Computed values

When PtPdSe4 (P2/m) is calculated with rev-vdW-DF2, the volume is 20 Å³/atom.
We ran GGA-PBE on a free-standing 2D crystal of Sb2S3 (in-plane εxx = εyy = +2%) and found that its calculated band gap is 1.2 eV.
We ran MACE-MPA-0 (machine-learned potential) on Sc3Zn2InO8 (Cm) ((010) in-plane biaxial strain of +0.5%) and found that its energy relative to the unstrained cell is 0.392 meV/atom and its mean in-plane stress, positive in tension is 0.979 GPa.
When unstrained Ni3Al (cubic Cu3Au type (L1_2), Pm-3m) is measured, the ordered moment is 0.075 μB (for Ni, magnetisation). We ran GGA-PBEsol on Ni3Al (P4/mmm) (using the Cu3Al cell parameters) and found that its density of states within about 0.2 eV of the Fermi level is 0.957 states/eV per atom, its mean Fermi velocity is 2.247 10⁵ m/s, its spin polarisation near the Fermi level is -47.73 % and its largest spin moment on one atom is 0.260 μB.
We ran PET-OMat-S (machine-learned potential) on MgMo4Al (C2/m) ((001) in-plane biaxial strain of -1.2%) and found that its energy relative to the unstrained cell is 3.138 meV/atom and its mean in-plane stress, positive in tension is -2.582 GPa.
When HfNb3Si8 (C222) is calculated with vdW-DF-cx (remark: doubtful: it includes the strain energy of another functional's geometry), the formation energy is -0.6 eV/atom.
We ran CHGNet 0.3.0 (machine-learned potential) on ordered Mo0.75W0.25Si2 (Immm) ((010) in-plane biaxial strain of +1.5%) and found that its energy relative to the unstrained cell is 3.209 meV/atom and its mean in-plane stress, positive in tension is 2.634 GPa.
Measurements on Na2S2 (P-62m) find a formation enthalpy of -397 kJ/mol (298 K). We ran LDA on NaS (Pm-3m) and found that its formation energy is -0.6 eV/atom.